compound	symmetry	system	method	result	experiment
cadmium nitride (CdN3)	P2_1/c	-	HSE06+D3	unit-cell edge length a 3.798 Å; b 11.02 Å; unit cell dimension c 6.244 Å; ρ 4.155 g/cm3; average nearest-neighbor distance 1.460 Å; cell angle beta (conventional cell) 109.1 degrees	-
In2B2Al3As7	R3m	-	PET-OMat-S+D3(BJ) (machine-learned potential)	E_f 0.01 eV atom⁻¹	-
Mg5ZnSe3Te3	P3m1	-	PBEsol	hole conductivity effective mass (directional harmonic mean) 0.370 m₀	-
LaCo2SiN	Cmcm	on the lattice of LaMn2SiN	HSE06	net magnetization 0.86 μB/atom	-
RbZn4As3	P4/mmm	+1% biaxial strain in the (001) plane, other dimensions held	PBEsol	average nearest-neighbor distance 2.658 Å; smallest first-neighbour distance of arsenic 2.497 Å; longest As–neighbour distance in the first coordination sphere 2.634 Å	-
zircon-type hafnium orthosilicate	-	+0.5% uniaxial strain along [001]	PBEsol	calculated band-gap energy 5.29 eV	unstrained HfSiO4 (amorphous): band gap 6.0 eV
8H-zinc(II) sulfide	-	-	PBEsol	cell volume per atom 19.2 Å^3/atom	volume 19.71 Å³/atom (8-layer polytype, diffraction)
zinc titanium nitride	P3m1	-	r2SCAN	unit-cell edge length a 3.065 Å; unit cell dimension c 5.201 Å; ρ 5.543 g/cm3; average nearest-neighbor distance 1.981 Å	-